copper germanium telluride (Cu2GeTe3) (Imm2, #44) | r2SCAN | formation energy: -0.1 eV atom⁻¹; vs experimental value: Cu2GeTe3 (phase not stated): formation enthalpy = -92 kJ/mol (298 K, EMF)
C14H10N4O4 (P-1, #2), at a pressure of 1 GPa | HSE06+D3 | cell parameter a: 3.606 Å | unit-cell edge length b: 7.402 Å | c lattice constant: 12.09 Å | crystallographic density D_x: 1.583 g/cm3 | mean distance to the closest neighbouring atom: 1.138 Å | d_min(H–first shell): 1.055 Å; vs experimental value: C14H10N4O4 (P-1): a = 3.684, b = 7.582, c = 12.451 Å (single crystal, 298 K, single-crystal X-ray diffraction, on the paper's own axes)
PtNi4Al5 (P4/m, #83), ε_biax = -2% in the (001) plane | PBEsol | density of states within about 0.2 eV of the Fermi energy: 0.406 states/eV per atom | ΔE vs. the undeformed cell: 3.775 meV per atom | avg. in-plane stress (+ = tension): -2.202 GPa
Hf4RuAlC2 (P-6m2, #187) | PBEsol | formation energy: -0.7 eV atom⁻¹
Cu7Au2 (P-31m) | SevenNet-l3i5 (machine-learned potential) | minimum optical phonon frequency ω_min at the Γ point (imaginary modes negative): 52.53 1/cm
Al6NP4As (P3m1, #156) | r2SCAN | median optical excitation energy: 5.387 eV
Ba2CaTe3 (P-3m1, #164) | PBEsol | minimum optical phonon frequency ω_min at the Γ point (imaginary modes negative): 56.90 1/cm | ⟨ε_∞⟩: 6.577 | static refractive index n(0) averaged over directions: 2.565
TlLiHgTe2 (I-4m2, #119) | LDA | incompressibility: 34 GPa
B5P2Bi2Sb (R3m), -3.6% biaxial strain in the (11-20) plane | HSE06 (remark: doubtful: the gap is so narrow that the bands may be crossed or inverted) | calculated lowest direct bandgap: 0.851 eV
C10H10Au2Cl2N2O2 (P-1, #2) | LDA (remark: doubtful) | hole effective mass m_h* harmonically averaged over directions: 5.491 m₀
TiCoGe (P-62m, #189), at a pressure of 5 GPa | PBEsol | magnetic moment per atom: 0.0 μ_B/atom
orthorhombic perovskite strontium molybdenum trioxide (Imma, #74), ε_biax = -0.8% in the (001) plane | HSE03 (remark: doubtful) | mean atomic volume: 12 Å³/atom
CuGaSiTe4 (I-4, #82) | DD-RSH-CAM | calculated lowest direct bandgap: 2.155 eV
tantalum disulphide (TaS2) (R-3m, #166), at a pressure of 6 GPa | M06-SX | density of states within about 0.2 eV of the Fermi energy: 0.319 states/eV per atom | mean Fermi speed: 7.935 10⁵ m/s
In7PAs4Sb2 (R3m, #160), ε_biax = +1.5% in the (10-10) plane | PET-OMat-S (machine-learned potential) | ΔE vs. the undeformed cell: 3.571 meV per atom | avg. in-plane stress (+ = tension): 1.218 GPa
Ti3V2N4 (C2/m), at 8 GPa | PBEsol | density of states within about 0.2 eV of the Fermi energy: 0.285 states/eV per atom
YInOSe2 (P4/nmm) | r2SCAN | Hill shear modulus: 35.33 GPa | Hill Young's modulus E_H: 92.04 GPa | second-order elastic constant C11: 138.8 GPa | second-order elastic constant C12: 49.56 GPa | second-order elastic constant C13: 49.98 GPa
SnSi5C6 (R3, #146), -3% [0001] uniaxial strain, lateral dimensions fixed | GFN1-xTB (tight binding) | calculated lowest direct bandgap: 3.207 eV
HfTaNb (P3m1, #156) | MS1 | formation energy: 0.1 eV atom⁻¹
LiSc2OsO6 (P21/c, #14), ε_biax = +0.5% in the (001) plane | r2SCAN | magnetic moment per atom: 0.3 μ_B/atom
W2Ru3Ni (Cm, #8), ε_biax = -2.4% in the (100) plane | r2SCAN | density of states within about 0.2 eV of the Fermi energy: 0.947 states/eV per atom | ΔE vs. the undeformed cell: 17.43 meV per atom | avg. in-plane stress (+ = tension): -7.698 GPa
PtCo3Ge2 (P-6m2, #187) | LAK | magnetic moment per atom: 0.7 μ_B/atom
FeSn2TaO8 (Immm) | r2SCAN+rVV10 (remark: not the ground state) | magnetic moment per atom: 0.4 μ_B/atom
C12H8AgN5Se3 (C2, #5) | rVV10 | hole effective mass m_h* harmonically averaged over directions: 0.406 m₀